tetragonal tungsten(VI) oxide [P4/ncc] (+3.6% uniaxial strain along [100]) was studied in SevenNet-l3i5 (machine-learned potential), where its volume per atom equals 15 Å³/atom. Experiment gives unstrained WO3 (P4/ncc) a volume of 13.74 Å³/atom (diffraction). Within LDA, Mg₂Pt₂ZnIn [P4̄m2] (at 2 GPa) is found to have a volume per atom of 19 Å³/atom. Lu2NbVO8 [C2] (at 1.5 GPa) was studied in PET-MAD-S 1.6 (machine-learned potential) (remark: doubtful), where its volume per atom equals 12 Å³/atom. Mo₃WO₁₂ [Cm] (+1% biaxial strain in the (001) plane) was studied in rev-vdW-DF2, where its volume per atom equals 13 Å³/atom.